Simulation summary

Task: estimate the DFT (LDA) result for LiGaGeSeS3 (space group No. 1).
Answer: theoretical smallest direct gap 2.449 eV

Task: estimate the DFT (LDA) result for Pt3Cd (space group No. 221) (remark: without LO-TO splitting).
Answer: highest-frequency Γ mode without LO–TO splitting 199 1/cm

Task: estimate the EV93 result for GdCuO2 (space group No. 194).
Answer: magnetic moment per atom 1.75 μB per atom

Task: estimate the DFT-PBEsol result for NaInSe2 (space group No. 122) (remark: without LO-TO splitting).
Answer: highest-frequency Γ mode without LO–TO splitting 216 1/cm

Q: What does DFT-PBEsol give for Cd5In2S8 (space group No. 119)?
A: The Debye temperature from elastic wave velocities is 218.5 K.

Task: estimate the PET-MAD-S 1.6 (machine-learned potential) result for YNbS4 (space group No. 13) (remark: without LO-TO splitting).
Answer: highest-frequency Γ mode without LO–TO splitting 442 1/cm

Task: estimate the AM05 result for Mg2In3 (space group No. 166).
Answer: cell volume per atom 23.7 Å3/atom

Q: What does PBEsol+SOC give for CaCo3SnGe (space group No. 187)?
A: The mean density of states in a window of roughly ±0.2 eV centred on EF is 0.988 states/eV per atom.

Task: estimate the DFT-HSE06 result for ScRhAgAu (space group Pmmm).
Answer: mean density of states in a window of roughly ±0.2 eV centred on EF 0.113 states/eV per atom

Task: estimate the optB88-vdW result for Pd2B (space group Pnnm) (-3.6% biaxial strain in the (100) plane) (remark: without LO-TO splitting).
Answer: highest-frequency Γ mode without LO–TO splitting 591 1/cm

Task: estimate the SevenNet-l3i5+D3(BJ) (machine-learned potential) result for Cu2GaBTe4 (space group No. 82) (under uniaxial strain of -1% in the [100] direction).
Answer: cell volume per atom 24.1 Å3/atom

Task: estimate the r2SCAN+rVV10 result for Zr2VB4 (space group Immm) (-2.4% biaxial strain in the (001) plane).
Answer: mean density of states in a window of roughly ±0.2 eV centred on EF 0.383 states/eV per atom, ΔE vs. the undeformed cell 15.93 meV per atom and half-trace of the in-plane stress tensor (compression negative) -9.634 GPa

Task: estimate the DFT-HSE06 result for Al3PAsSb (space group No. 20).
Answer: theoretical smallest direct gap 1.845 eV and hole effective mass mh* harmonically averaged over directions 0.330 m_e

Q: What does HSEsol give for Y2RuPtZn (space group Imm2)?
A: The mean density of states in a window of roughly ±0.2 eV centred on EF is 0.413 states/eV per atom.

Q: What does DFT-r2SCAN give for YScAl4 (space group No. 216)?
A: The mean density of states in a window of roughly ±0.2 eV centred on EF is 0.579 states/eV per atom, the arithmetic mean of the Voigt and Reuss shear moduli is 70.47 GPa, the VRH Young's modulus is 167.5 GPa, the single-crystal elastic constant C11 is 192.4 GPa, the single-crystal elastic constant C12 is 38.04 GPa and the single-crystal elastic constant C44 is 66.33 GPa.

Task: estimate the AFQMC result for NaBeP (space group No. 194).
Answer: cohesive energy (E_coh) 3.281 eV/atom

Q: What does DFT-r2SCAN give for indium monoarsenide (space group No. 205) (remark: without LO-TO splitting)?
A: The highest-frequency Γ mode without LO–TO splitting is 215 1/cm.
In the lab, InAs (F-43m) shows a highest zone-centre phonon of 217 cm⁻¹ (at room temperature, by Raman scattering).

Q: What does MACE-MPA-0 (machine-learned potential) give for Au3AlGa2O6 (space group No. 12)?
A: The arithmetic mean of the Voigt and Reuss shear moduli is 53.62 GPa, the VRH Young's modulus is 142.5 GPa, the VRH Poisson's ratio is 0.329, the longitudinal wave speed cL in a polycrystal is 4.668 km s⁻¹, the S-wave velocity of the polycrystalline material is 2.358 km s⁻¹ and the Debye temperature from elastic wave velocities is 341.5 K.

Task: estimate the DFT-PBEsol result for RbC2N2Br (space group No. 12) ((001) plane strained biaxially by -2.25%).
Answer: d_max from Br to its first coordination shell 2.096 Å

Q: What does MACE-MPA-0 (machine-learned potential) give for MgPb3Se3Te (space group R3m)?
A: The bulk modulus B0 is 24 GPa.

Q: What does DFT-r2SCAN give for Ti2NbAl3 (space group No. 187)?
A: The formation enthalpy is -0.26 eV/atom.

Task: estimate the CHGNet 0.3.0+D3(BJ) (machine-learned potential) result for Sb2S2Se (space group No. 166) (at 1.5 GPa) (remark: doubtful: it relaxed to a cell whose proportions differ from the given one's by over 8%).
Answer: lowest zone-center optical phonon frequency (negative if imaginary) 44.25 1/cm

Task: estimate the DFT-PBEsol result for CdHg2SeTe2 (space group No. 156).
Answer: formation enthalpy -0.23 eV/atom

Task: estimate the r2SCAN+D4 result for InAl3AsSb3 (space group Cm) (+1% biaxial strain in the (001) plane).
Answer: cell volume per atom 29.0 Å3/atom